Computed values

When v_W^{0} (site 6 of 6) in orthorhombic W14TiHf (space group Cmmm) (32-atom cell) is calculated with r²SCAN, the DOS near E_F (about ±0.4 eV) is 0.538 states/eV per atom.
When Hf3Co3Ga (space group Cmcm) is calculated with r²SCAN, the DOS near E_F (about ±0.4 eV) is 0.740 states/eV per atom.
We ran GGA-PBEsol on tetragonal Al2PtRhFe2Ti2 (space group P-4m2) and found that its unit cell dimension a is 4.204 Å and its length of lattice vector c is 5.945 Å.
We ran r2SCAN+rVV10 on v_O^{0} (site 5 of 8) in monoclinic Sc2GeO5 (space group C2/c) (48-atom cell) and found that its calculated largest spacing between adjacent energy levels near the Fermi level is 3.591 eV and its calculated energy separation between the highest filled and lowest empty states is 3.591 eV.
We ran r²SCAN on rhombohedral SnHf6C (space group R-3) and found that its DOS near E_F (about ±0.2 eV) is 0.595 states/eV per atom.
We ran LDA on K_i^{0} in cubic potassium hexabromoiridate(IV) (space group Fm-3m) (36-atom cell) and found that its DOS near E_F (about ±0.4 eV) is 0.683 states/eV per atom.
We ran HSE on tetragonal Pd9ZrY2 (space group P4/mmm) and found that its DOS near E_F (about ±0.4 eV) is 0.207 states/eV per atom.
When a (110)-oriented cubic HgEu surface (space group Pm-3m) (5.4 Å film) is calculated with HSE, the net spin moment is 3.70 μ_B/atom.
We ran optB88-vdW on As_Te (site 2 of 2) in trigonal WNbSe3Te (space group P3m1) (1 in 6) and found that its DOS near E_F (about ±0.4 eV) is 0.569 states/eV per atom.
When Sb_Te in rhombohedral TaK3SeTe3 (space group R3m) (1 in 12) is calculated with LDA (remark: doubtful: it includes the strain energy of another functional's geometry), the energy of substitution is 2.11 eV.
We ran HSE on a (11-20)-oriented rhombohedral Al2ScYN4 surface (space group R3m) (4.7 Å film) and found that its conduction band minimum below the vacuum level is 2.19 eV.
We ran GFN1-xTB (tight binding) on trigonal Mo3TaS7Se (space group P3m1) and found that its DOS near E_F (about ±0.4 eV) is 0.206 states/eV per atom.
We ran mBEEF on rhombohedral NiMnSe3 (space group R-3) (remark: not the ground state; doubtful: it includes the strain energy of another functional's geometry) and found that its enthalpy of mixing ΔH_mix from the R-3 end members Ni2Se3 and Mn2Se3 is 43.53 meV atom⁻¹.
We ran MACE-MPA-0 (machine-learned potential) on orthorhombic Li2KAs (space group Pmmn) and found that its incompressibility is 24 GPa.
We ran LDA on the (100) surface of CaPtPdGa2 (space group P4/nmm) (6.1 Å film) (remark: doubtful: it includes the strain energy of another functional's geometry) and found that its E_surf is 1.34 J/m2.
When triclinic PdSi3P2 (space group P1) is calculated with PET-MAD-S 1.6 (machine-learned potential), the shear modulus (VRH average) is 63.18 GPa, the polycrystalline Young's modulus (Hill) is 158.5 GPa, the polycrystalline Poisson's ratio ν (Hill average) is 0.254, the aggregate compressional wave velocity V_P is 6.856 km/s, the S-wave velocity of the polycrystalline material is 3.937 km/s and the elastic Debye temperature θ_D is 504.8 K.
When a (100)-oriented tetragonal Ga2ZnMn5 surface (space group I4/mmm) (9.4 Å film) is calculated with HSE (remark: doubtful), the workfunction is 4.26 eV.
When the (110) surface of Hf4PdCu (space group P4/mmm) (4.5 Å film) is calculated with r²SCAN, the E_surf is 1.96 J/m2.
When Fe substituting for Co (site 5 of 5) in Ru2Rh3Co5 (space group P3m1) (20% Fe) is calculated with PBEsol+SOC, the DOS near E_F (about ±0.4 eV) is 1.242 states/eV per atom, the total spin magnetic moment of the cell is 9.378 μ_B, the largest local magnetic moment (spin contribution) is 2.325 μ_B and the max. abs. orbital moment on a single atom is 0.098 μ_B.
When a film, in (001) orientation, of Ni2CoMo (about 8 Å thick ({0001} on the underlying hexagonal axes)) is calculated with HSE, the DOS near E_F (about ±0.2 eV) is 0.562 states/eV per atom.
When orthorhombic Pb2CoLaSi (space group Fmm2) is calculated with r2SCAN+rVV10, the V/N is 22.6 Å^3/atom.
We ran r²SCAN on hexagonal CaRbCO3F (space group P-6m2) and found that its V/N is 15.0 Å^3/atom. When CaRbCO3F (P-62m) is measured, the volume is 15.51 Å³/atom (293 K, diffraction).
When In_Zn in rhombohedral VZnLa2O6 (space group R-3) (1 in 4) is calculated with Hartree-Fock, the total spin magnetic moment of the cell is 5 μ_B and the largest local magnetic moment (spin contribution) is 1.350 μ_B.
When Ba2Sr2IrS6 (space group R32) is calculated with GGA-PBEsol, the V/N is 24.5 Å^3/atom.